First-principles data

orthorhombic In₂W₃O₁₂, +3% biaxial strain in the (001) plane by PBEsol => volume per atom 19.6 Å^3/atom; vs measured: unstrained In2W3O12 (Pbcn): volume 18.38 Å³/atom (diffraction)
orthorhombic PdNi (Cmcm), spins ferromagnetic by mBEEF => magnetic moment 0.56 μB/atom
triclinic InAu₃O₆ (P-1) by LDA => calculated bandgap energy 0.82 eV
tetragonal TiCr₅Al₂ (P-4m2), on the lattice of TiCr5Ga2 by HSE06 => DOS within ~0.2 eV of EF 0.362 states/eV per atom
MgZn4SSe4 (R3m) by vdW-DF2 => calculated bandgap energy 1.29 eV
trigonal Sr₃Al₃Si₂SbO₁₄ (P321), +1.5% biaxial strain in the (0001) plane by mBEEF => calculated minimum direct band gap 4.996 eV
rhombohedral Sc₂Ir₃Pb₂ (R3m) by MACE-MPA-0 (machine-learned potential) => elastic constant C44 43.49 GPa, VRH Poisson's ratio 0.334, speed of sound (longitudinal, polycrystalline) 3.787 km s⁻¹, vt (polycrystal) 1.892 km s⁻¹, Debye temperature (elastic) 235.2 K
monoclinic MgSbTe₂Br (C2/m) by mBEEF => volume per atom 32.7 Å^3/atom
Ta5Cr4 (I4/mmm), -1% biaxial strain in the (110) plane by r2SCAN => unit cell dimension a 9.378 Å, cell length c 3.063 Å, crystal density 13.72 g/cm³, average nearest-neighbour interatomic distance 2.600 Å, minimum first-shell distance around Cr 2.557 Å, distance from chromium to the furthest atom in its first coordination sphere 3.217 Å
triclinic C₄H₂₀B₄Cl₂N₂O₆ (P-1), +1.6% uniaxial strain along [010] by LDA => calculated minimum direct band gap 3.789 eV
Sn3Ge7Si2 (Cm) by PET-OMat-S (machine-learned potential) => polycrystalline shear modulus in the Voigt-Reuss-Hill approximation 33.88 GPa, polycrystalline Young's modulus (Hill) 83.49 GPa, VRH Poisson's ratio 0.232, calculated Vickers hardness (empirical relation) 5.116 GPa, speed of sound (longitudinal, polycrystalline) 4.465 km s⁻¹, vt (polycrystal) 2.638 km s⁻¹
tetragonal CaCu₂Sn₂ (P4/nmm) by SevenNet-0 (machine-learned potential) (remark: without LO-TO splitting) => top zone-centre optical mode 193 1/cm
monoclinic Cu₃AgCd₂Si₂O₄Te₄ (C2) by PBEsol => volume per atom 22.5 Å^3/atom
monoclinic Ca₂PdIr₃Ge₂P₂ (C2) by PBEsol => DOS within ~0.2 eV of EF 0.471 states/eV per atom
trigonal ordered Hg₀.₂₅Zn₀.₇₅S (P3m1), -1% biaxial strain in the (0001) plane by PBEsol (remark: without LO-TO splitting) => top zone-centre optical mode 342 1/cm
hexagonal ReFeGe (P6₃/mmc) by WC => calculated bandgap energy 0.00 eV
ferroelectric LiTaO₃ by PBEsol => lowest zone-centre optic mode frequency (negative when imaginary) 140.4 1/cm, average high-frequency dielectric constant 5.188, static refractive index n(0) averaged over directions 2.278, Δn (ne − no) 0.032; vs measured: electronic permittivity 4.497 (single crystal, in the basal plane, 300 K, polarized infrared reflectivity), refractive index 2.18, size of the birefringence 0.006 (single crystal, at 589 nm)
tetragonal BaMn₂Pb₂ (I4/mmm), on the lattice of BaMn2Sn2 by PBEsol+SOC => DOS within ~0.2 eV of EF 0.378 states/eV per atom, max. atomic spin moment ms 3.523 μ_B, maximum absolute local orbital moment 0.078 μ_B
monoclinic In₂AlPAs₂ (Pm), +2% uniaxial strain along [001], other dimensions held by r2SCAN => electron band mass 0.06 m_e
orthorhombic PVO₄ (Cmcm) by HSE06 => volume per atom 10.1 Å^3/atom; vs measured: volume 10.65 Å³/atom (diffraction)
hexagonal Sc₅C₃N (P6₃mc) by PET-MAD-S 1.6+D3(BJ) (machine-learned potential) => bulk modulus B0 119 GPa
rhombohedral Cr₃W₃Ge₂ (R32) by LDA (remark: doubtful: it includes the strain energy of another functional's geometry) => heat of formation -0.02 eV per atom
Al5N2PAs2 (R3m) by r2SCAN => heat of formation -0.65 eV per atom
monoclinic SeOF₂ (P2₁/m) by rev-vdW-DF2 => calculated minimum direct band gap 3.813 eV